Within rev-vdW-DF2, Ge2TeS (space group #123) is found to have a C44 of 24.34 GPa, a ν_H of 0.203, a polycrystalline longitudinal sound velocity of 4.553 km/s, a polycrystalline shear wave velocity of 2.778 km/s and a θ_D from elastic constants of 314.9 K.
Within PET-MAD-S 1.6 (machine-learned potential), CoB (space group Pnma) (-0.8% biaxial strain in the (001) plane) is found to have an atomic volume of 7 Å³ per atom. Experiment gives unstrained CoB (Pnma) a volume of 7.86 Å³/atom (diffraction).
PtPdSi2 (space group Pmn21) (-1% uniaxial strain along [010]) was studied in PBE, where its maximum distance from Si to its first-shell neighbors equals 2.849 angstrom and its avg. transverse strain ε_T equals 0.332 %.
ScGe2SbTe5 (space group #156) (biaxially strained by +1.5% in the (0001) plane, cell otherwise fixed) was studied in r²SCAN, where its theoretical E_g (direct) equals 0.425 eV.
Within PBE+D3(BJ), Cu2HOI (space group #62) is found to have an electron band mass of 0.22 m₀.
CuSbS2 (space group #160) was studied in r²SCAN, where its heat of formation equals -0.1 eV per atom. Measurements on CuSbS2 (Pnma) find a formation enthalpy of -126.9 kJ/mol (powder, 298 K, EMF with a Cu+ solid electrolyte).
Within GW (G₀W₀@PBE), RbKCl2 (space group #123) (uniaxially strained by +0.5% along [100]) is found to have a theoretical E_g (direct) of 7.661 eV.
Mo2TaNbO8 (space group #35) (-3% biaxial strain parallel to (001)) was studied in LDA, where its atomic volume equals 11 Å³ per atom.
Sr3MgCoO6 (space group #167) (spins antiparallel between neighbouring (0001) planes) was studied in PBEsol, where its magnetic moment per atom equals 0.0 μB per atom.
Within r²SCAN, CdTe is found to have an atomic volume of 35 Å³ per atom. Experimentally, it has a volume of 34.01 Å³/atom (diffraction).
W3MoSe8 (space group #44) (uniaxially strained by +3% along [001], zero transverse strain) was studied in GFN1-xTB (tight binding) (remark: doubtful), where its hole effective mass (harmonic mean over directions) equals 1.263 m₀.
TiNb4VN6 (space group #25) was studied in PET-OMAD-S (machine-learned potential) (remark: without LO-TO splitting), where its highest optical phonon frequency at Γ equals 613 1/cm.